Simulation summary

BaSrGaNbO6 [F-43m, No. 216] by PBE0 => formation energy per atom -2.8 eV/atom
Ti3WN4 [Pm-3m, No. 221] by r2SCAN => volume 10 Å³/atom
cubic magnesium nitride by r2SCAN => BTE-calculated LTC along the a axis at 300 K using r2SCAN 14.47 W m⁻¹ K⁻¹, lattice thermal conductivity along the b axis at 300 K (BTE, r2SCAN) 14.47 W m⁻¹ K⁻¹, lattice thermal conductivity along [001] at 300 K obtained by solving the BTE with r2SCAN force constants 14.47 W m⁻¹ K⁻¹, Λ at κ_cum/κL = 0.5 (r2SCAN phonon BTE, 300 K) 68.6 nm, average LTC at 300 K excluding isotope scattering, from r2SCAN Boltzmann transport calculations 14.93 W m⁻¹ K⁻¹, four-phonon contribution to the total scattering rate of heat-carrying phonons at 300 K (BTE, r2SCAN) 1.7 %
ZnPt2O3 [I-4m2] by r2SCAN => formation energy per atom -0.8 eV/atom
NaTaSiO5 [C2/c] by HSE06+D3 => computed energy gap 5.6 eV
Cu3OF4 [C2/c, No. 15] by HSE06 => magnetization M 0.0 Bohr magnetons per atom
Cd2ZnSe3 [Imm2, No. 44] by r2SCAN+rVV10 => BTE-calculated LTC along the a axis at 300 K using r2SCAN 5.53 W m⁻¹ K⁻¹, lattice thermal conductivity along the b axis at 300 K (BTE, r2SCAN) 4.71 W m⁻¹ K⁻¹, lattice thermal conductivity along [001] at 300 K obtained by solving the BTE with r2SCAN force constants 5.00 W m⁻¹ K⁻¹, Λ at κ_cum/κL = 0.5 (r2SCAN phonon BTE, 300 K) 129.9 nm, average LTC at 300 K excluding isotope scattering, from r2SCAN Boltzmann transport calculations 5.16 W m⁻¹ K⁻¹, four-phonon contribution to the total scattering rate of heat-carrying phonons at 300 K (BTE, r2SCAN) 24.6 % [experiment: Cd2ZnSe3 (alloy, P63mc): thermal conductivity 2.449 W/(m K) (295 K, photopyroelectric diffusivity and effusivity)]
W7Se6S8 [P-62c, No. 190] by r2SCAN+rVV10 => modulus of rigidity 24 GPa, Young's modulus of elasticity 62 GPa
beta-calcium nitride by r2SCAN => magnetization M 0.0 Bohr magnetons per atom
KCaVO4 [Cc] by HSE06 => computed minimum direct energy gap 5.68 eV, mass density 2.27 g cm⁻³, decomposition energy ΔEd (compound minus competing phases) 51 meV atom⁻¹
Ga3OBr5 [P-1, No. 2] by r2SCAN+rVV10 => bulk modulus B 12 GPa
Sr6Mg23Cd [Fm-3m, No. 225] by r2SCAN, quasi-harmonic to first order => mean linear thermal expansion coefficient at 300 K from r2SCAN 18.3 ppm/K, mode-averaged Grüneisen parameter at 300 K calculated with the r²SCAN functional 1.15, (∂P/∂T)_V at 300 K (r2SCAN) 1.63 MPa/K
Tl2GeTe4 [Pnma], (101) surface by r2SCAN+rVV10 => surface energy 0.3 J/m²
LaZnGeH [P3m1] by HSE06 => computed energy gap 0.5 eV
PbLa4Si3O13 [P63] by r2SCAN => mass density 5.88 g cm⁻³, decomposition energy ΔEd (compound minus competing phases) -19 meV atom⁻¹, atomisation energy per atom 6.65 eV/atom
Lu3GeS2 [Immm, No. 71] by r2SCAN => bulk modulus B 90 GPa
TlCdSbS3 [Pmn2_1, No. 31] by r2SCAN => magnetization M 0.0 Bohr magnetons per atom
FeAl(BO3)2 [R-3, No. 148], temperature: 300, grain: 20 by Boltzmann equation in PET-OMat, on a structure that the potential relaxed and DFT didn't => mode-averaged relative phonon linewidth ⟨Γ/ω⟩ (MLFF + BTE, 300 K) 0.86 %, off-diagonal fraction κOD/κL at 300 K (phonon Boltzmann transport, MLFF) 1.72 %, four-phonon scattering fraction for heat-carrying phonons at 300 K (BTE, MLIP) 3.0 %, phonon mean free path at 50% cumulative lattice thermal conductivity at 300 K (BTE, machine-learning potential) 37.7 nm
Be6SiO8 [P-42m, No. 111] by r2SCAN => modulus of rigidity 137 GPa, Young's modulus of elasticity 333 GPa
MgAl4SiP6 [P-421m] by r2SCAN => formation energy per atom -0.7 eV/atom
ZnAlON [I4_1md, No. 109] by r2SCANh => formation energy per atom -1.5 eV/atom
InAlSi2O6 [I4_1/a, No. 88] by r2SCAN => magnetization M 0.0 Bohr magnetons per atom
MgCu9Sn2 [P-4m2] by r2SCAN, at 300 K with vibrations => mean atomic volume at T = 300 K (r²SCAN, lattice vibrations included) 14.09 Å³/atom
Mg4HgCd2ZnSb16 [P1, No. 1] by r2SCAN+rVV10 => mass density 5.73 g cm⁻³, decomposition energy ΔEd (compound minus competing phases) 44 meV atom⁻¹, atomisation energy per atom 2.49 eV/atom